First-principles data

Within SevenNet-l3i5 (machine-learned potential), cubic cesium lithium tungstate (CsLiWO4) (F-43m, #216) (remark: without LO-TO splitting) is found to have a maximum zone-center phonon frequency (no LO-TO splitting) of 923 cm^-1. PtCoSi2 (P4/mmm) was studied in DFT-PBEsol, where its lowest zone-centre optic mode frequency (negative when imaginary) equals 43.96 cm^-1. Within rev-vdW-DF2, alpha-calcium fluoride (under biaxial strain of +1.2% in the (001) plane) is found to have a total energy per atom referenced to zero strain of 2.245 meV atom⁻¹ and an average in-plane normal stress (+ tensile, − compressive) of 2.091 GPa. Within DFT-PBE, tetragonal ZnBa3P2S (P4/mmm, #123) (P = 1 GPa) is found to have a unit-cell edge length a of 4.621 Å, a unit cell dimension c of 10.83 Å, a mass density of 4.102 g cm⁻³, an average nearest-neighbour interatomic distance of 2.733 Å, a shortest center-to-vertex distance in the Ba coordination polyhedron of 3.100 Å and a maximum distance from Ba to its first-shell neighbors of 3.269 Å. La3FeAl2O9 (P4/mmm) (-2% uniaxial strain along [001]) was studied in DFT-PBEsol, where its average transverse strain equals 0.525 %. Within DFT-PBEsol, trigonal tellurium is found to have a lowest zone-centre optic mode frequency (negative when imaginary) of 80.23 cm^-1. Within DFT-PBEsol, ZnGeN2 (P3m1) is found to have a V/N of 12 A^3/atom. Experimentally, ZnGeN2 (Pna21) has a volume of 11.40 Å³/atom (diffraction). Within DFT-PBEsol, cubic niobium nitride (NbN) (Fm-3m, #225) is found to have an E_form of -1.2 eV/atom. In experiments on NbN (phase not stated), the formation enthalpy is -59 kcal/mol (298 K).